Zn3STe2 (P3m1) / MACE-MPA-0 (machine-learned potential) / mean atomic volume: 27 A^3/atom
infinite-layer LaNiO2, uniaxial [001] strain of +1.6% / MACE-MPA-0 (machine-learned potential) / mean atomic volume: 13 A^3/atom
Cs2UO4 (cesium monouranate) (I4/mmm, no. 139), (001) plane strained biaxially by +2.25% / PET-OMat-S+D3(BJ) (machine-learned potential) / mean atomic volume: 21 A^3/atom
CrCo (Pm-3m, no. 221) / MACE-MPA-0 (machine-learned potential) / mean atomic volume: 12 A^3/atom
C7H8Cl2O4 (C2, no. 5) / MACE-MPA-0+D3(BJ) (machine-learned potential) / mean atomic volume: 13 A^3/atom; vs measured: volume 11.42 Å³/atom (100 K, diffraction)
Be3Mg3SeTe5 (P3m1, no. 156) / SCAN+rVV10 / mean atomic volume: 26 A^3/atom
Sr2Fe2CP2 (C2/m, no. 12) / r2SCAN / mean atomic volume: 17 A^3/atom
Rb2NaCrI6 (P-3m1, no. 164) / SevenNet-l3i5 (machine-learned potential) / mean atomic volume: 45 A^3/atom
WPdNi6 (P4/mmm) / EAM (force field) / mean atomic volume: 12 A^3/atom
C6H6Cl2N2O (P-1) / HSE06+D3 / mean atomic volume: 12 A^3/atom
NiCo2Ge2 (Pmma, no. 51) / PBEsol / mean atomic volume: 12 A^3/atom
C10H8Cl2AuI2N2 (P-1) / r²SCAN+D3(BJ)-ATM / mean atomic volume: 14 A^3/atom
MnCo2In (Fm-3m, no. 225) / HSE12 (remark: doubtful) / mean atomic volume: 16 A^3/atom
Ti3Mo2Ru5 (P4/mmm, no. 123) / r2SCAN / mean atomic volume: 14 A^3/atom
Mg4Ir8Al3Si (Pm-3m) / SevenNet-l3i5 (machine-learned potential) / mean atomic volume: 14 A^3/atom
SnVS3Se (Pm, no. 6) / rVV10 / mean atomic volume: 22 A^3/atom
UCu2Sn2 (P4/nmm, no. 129) / PBEsol / mean atomic volume: 20 A^3/atom
Sc5SbTe4 (Immm, no. 71) / PET-MAD-S 1.6 (machine-learned potential) / mean atomic volume: 26 A^3/atom
KLaSn2O6 (I-42m), +2% biaxial strain in the (001) plane / MACE-MPA-0 (machine-learned potential) / mean atomic volume: 14 A^3/atom
FeGaO3 (gallium iron oxide) (P63/mmc, no. 194), parallel spins / PBEsol / mean atomic volume: 10 A^3/atom
Ag (Fm-3m), +0.75% biaxial strain in the (111) plane / r2SCAN (remark: doubtful: the k-mesh, or the interpolation on it, may be too coarse) / mean atomic volume: 17 A^3/atom; vs measured: unstrained Ag (Fm-3m): volume 16.87 Å³/atom (diffraction)
Ca3Ag2Ga (P4/mmm, no. 123), (100) plane strained biaxially by -2% / PBEsol / mean atomic volume: 23 A^3/atom
Tl2MnSnTe4 (I-42m, no. 121), (001) plane strained biaxially by -1% / PBEsol / mean atomic volume: 30 A^3/atom; vs measured: unstrained Tl2MnSnTe4 (I-42m): volume 31.72 Å³/atom (175 K, diffraction)
Ta2Cr3C2N3 (P3m1), -0.75% biaxial strain in the (0001) plane / PET-OMAD-S (machine-learned potential) / mean atomic volume: 9 A^3/atom
NaSrSb (P63/mmc, no. 194), uniaxial [1-100] strain of -0.5% / LDA / mean atomic volume: 30 A^3/atom
MoH3F3 (R3m), at 8 GPa / rev-vdW-DF2 / mean atomic volume: 8 A^3/atom
AlB2N2P (P3m1, no. 156), at 4 gigapascals / MACE-MPA-0 (machine-learned potential) / mean atomic volume: 9 A^3/atom
Mg2HgZnS4 (Cm), +3% biaxial strain in the (010) plane / LDA / mean atomic volume: 22 A^3/atom
thortveitite (Sc2Si2O7) (C2/m), at 5 GPa / HSE06 / mean atomic volume: 11 A^3/atom; vs measured: Sc2Si2O7 (C2/m) at ambient pressure: volume 11.47 Å³/atom (diffraction)
NbRu5Al4 (P4/mmm, no. 123) / PET-OMat-S (machine-learned potential) / mean atomic volume: 14 A^3/atom
TiWS2Se2 (P-3m1, no. 164) / rVV10 / mean atomic volume: 20 A^3/atom
NbW2Mo4 (C2/m), at 8 GPa / CHGNet 0.3.0 (machine-learned potential) / mean atomic volume: 16 A^3/atom